Calculated properties

Sn₂VMoSe₈ (space group P2/m, No. 10), pressure: 2 GPa | rev-vdW-DF2 | lattice constant a: 6.791 Å | lattice constant b: 3.525 Å | lattice constant c: 11.17 Å | density: 6.319 g/cm³ | mean distance to the nearest neighbour: 2.548 Å | shortest distance from V to its first shell of neighbours: 2.464 Å
GeSi2O6 (space group C222), +1% uniaxial strain along [100] | PET-OMat-S+D3(BJ) (machine-learned potential) | energy relative to the unstrained cell: 0.525 meV/atom | uniaxial stress, positive in tension: 1.154 GPa
Heusler InAu₂Tm (space group Fm3̄m, No. 225) | DFT (PBEsol) | density of states within about 0.2 eV of the Fermi level: 2.536 states/eV per atom | mean Fermi velocity: 1.613 10⁵ m/s | spin polarisation near the Fermi level: -82.37 % | largest spin moment on one atom: 1.364 μB
VCoPb₂O₆ (space group Pmm2, No. 25) | DFT (PBEsol) | computed band gap: 0.0 eV
Sn2GeC (space group P-4m2), +2% biaxial strain in the (001) plane, other dimensions held | rSCAN | density of states within about 0.2 eV of the Fermi level: 0.093 states/eV per atom
MnV (space group Pm3̄m, No. 221) | vdW-DF-cx (remark: doubtful) | density of states within about 0.2 eV of the Fermi level: 0.348 states/eV per atom
Ca₂AsF (space group R3̄m, No. 166), pressure: 10 GPa | DFT (PBEsol) | volume: 18 Å³ per atom
TaRuCN (space group P4/mmm), on the lattice of TaNbCN | DFT (PBE) | computed band gap: 0.0 eV
Al₂Ta (space group Fm3̄m, No. 225) | DFT (r2SCAN) | lattice constant a: 6.234 Å | density: 6.440 g/cm³ | mean distance to the nearest neighbour: 2.699 Å
In₂Sc₅N₇ (space group Immm, No. 71), -0.8% axial strain in the [100] direction | PET-OMAD-S (machine-learned potential) | energy relative to the unstrained cell: 0.823 meV/atom | uniaxial stress, positive in tension: -2.844 GPa
NiFeO₂ (space group C2/m, No. 12), -0.75% axial strain in the [010] direction | DFT (PBEsol) (remark: doubtful) | density of states within about 0.4 eV of the Fermi level: 0.724 states/eV per atom
ordered Cd₀.₂₅Zn₀.₇₅O (space group P3m1, No. 156), (0001) biaxial strain, ε = -0.75% | DFT (PBE) | energy relative to the unstrained cell: 0.886 meV/atom | mean in-plane stress, positive in tension: -1.278 GPa
Al2PAs (space group P3m1), +3.6% shear strain between [0001] and [1-100] | DFT (PBE) | hole mass (harmonic mean over directions): 0.353 m_e
ordered NiCl₁.₅Br₀.₅ (space group C2/m, No. 12) | rev-vdW-DF2 | net magnetic moment: 0.7 μB per atom
ZnPbSSe (space group P4/mmm, No. 123) | PET-OMat-S (machine-learned potential) | volume: 24 Å³ per atom
Ge2N2O (space group Cmc21), -1.5% uniaxial strain along [001] | DFT (r2SCAN) | lattice constant a: 9.365 Å | lattice constant b: 5.784 Å | lattice constant c: 5.053 Å | density: 4.592 g/cm³ | mean distance to the nearest neighbour: 1.784 Å | shortest distance from N to its first shell of neighbours: 1.816 Å [measured: Ge2N2O (Cmc21): a = 9.312, b = 5.755, c = 5.105 Å (diffraction, on the paper's own axes)]